Calculated properties

In the lab, ZrO2 (tetragonal, P42/nmc) shows a smallest direct gap of 5.87 eV (film, nanostructure, 5 nm layers in Al2O3 nanolaminate, Al2O3 absorption subtracted, optical transmission and reflection). With HSE06, we obtain for ZrO2 (P42/nmc) (+2.25% shear strain between [001] and [110]) a calculated E_g^dir of 5.838 eV, an energy difference ΔE with respect to the unstrained lattice of 0.525 meV per atom and a stress in shear of 0.680 GPa.

With HSE06, we obtain for Al3PO7 (R3m) a calculated E_g^dir of 7.529 eV and a harmonic average of the effective mass of holes over crystal directions of 2.663 m_0.

With HISS, we obtain for CaGaAsO (P63mc) (sheared by +0.75% between the [0001] and [1-100] axes) a calculated E_g^dir of 3.049 eV, a harmonic average of the effective mass of holes over crystal directions of 0.240 m_0, an energy difference ΔE with respect to the unstrained lattice of 0.110 meV per atom and a stress in shear of 0.236 GPa.

Calculations on BaPbHgO2Cl2 (Cm) with vdW-DF-C09 yield a calculated E_g^dir of 2.841 eV.

Calculations on C28H30O2S2 (P-1) (at 2 GPa) with HSE06+D3(BJ) yield a calculated E_g^dir of 1.409 eV.

With PBEsol, we obtain for MgCd6Te7 (R3m) (fixed MgZn6Te7 cell) a calculated E_g^dir of 1.291 eV.

With HSE06, we obtain for Pb3MoO6 (C2/m) (-1% biaxial strain in the (001) plane) a calculated E_g^dir of 2.002 eV, a median of the energy distribution of optical transitions of 5.986 eV, an energy difference ΔE with respect to the unstrained lattice of 1.497 meV per atom and a mean in-plane stress σ_∥ (positive = tensile) of -1.408 GPa.

In the lab, unstrained LaAlO3 (R-3c) shows a band gap of 5.6 eV (single crystal, optical measurement). With PBEsol, we obtain for LAO (LaAlO3) (Pm-3m) (fixed LaGaO3 cell) a calculated E_g^dir of 3.470 eV.

With HSE06, we obtain for CaBi2SnO6 (R3) a calculated E_g^dir of 4.305 eV.

With HSE06+D3(BJ), we obtain for HfZr2PtSe8 (P2/m) a calculated E_g^dir of 1.147 eV.

Calculations on Ge6S3Se2Te (Cm) (biaxial ε_∥ = -2.4%, (001) plane) with HSE06 (remark: doubtful: the gap is so narrow that the bands may be crossed or inverted) yield a calculated E_g^dir of 0.437 eV.

Calculations on Mg2TiO4 (Imma) (at 4 GPa) with HSE12 yield a calculated E_g^dir of 5.721 eV.

Calculations on Ca2ScBiSn2O9 (Cmmm) with r2SCAN yield a calculated E_g^dir of 3.036 eV.

With rev-vdW-DF2, we obtain for WMo2S6 (P-6m2) a calculated E_g^dir of 1.536 eV.

With HSE06+D3(BJ), we obtain for C34H20F4O2 (P-1) a calculated E_g^dir of 1.741 eV.

Calculations on In2GaTeSe2 (Cm) (uniaxial [100] strain of -2%) with rev-vdW-DF2 yield a calculated E_g^dir of 0.234 eV.

With HSE06+D3, we obtain for CaPS3 (R-3) (uniaxial [1-100] strain of +4.5%) a calculated E_g^dir of 3.876 eV, an energy difference ΔE with respect to the unstrained lattice of 8.425 meV per atom and a tension-positive uniaxial stress of 2.511 GPa.

With PBEsol+D3, we obtain for InGa4PSb4 (I-4) (on the lattice of InAl4PSb4) (remark: doubtful: the gap is so narrow that the bands may be crossed or inverted) a calculated E_g^dir of 0.070 eV.

With B1WC, we obtain for GeSb6S10 (R-3m) (at 0.5 GPa) a calculated E_g^dir of 0.868 eV.

Calculations on Sb2STe2 (P2/m) with HSE06+D3(BJ) yield a calculated E_g^dir of 0.541 eV.

With PBEsol, we obtain for Ga2AlB2N5 (R3m) a calculated E_g^dir of 2.714 eV.

With HSE06, we obtain for a sheet of WMoS4 a calculated E_g^dir of 2.204 eV.

With HSE06, we obtain for ordered Hf0.75Zr0.25O2 (Amm2) (biaxial ε_∥ = +3%, (001) plane) a calculated E_g^dir of 5.571 eV.

In the lab, AgGaO2 (β, cristobalite structure, Pna21) shows a band gap of 2.18 eV. With LDA, we obtain for 2H-silver gallium oxide (P63/mmc) a calculated E_g^dir of 1.846 eV.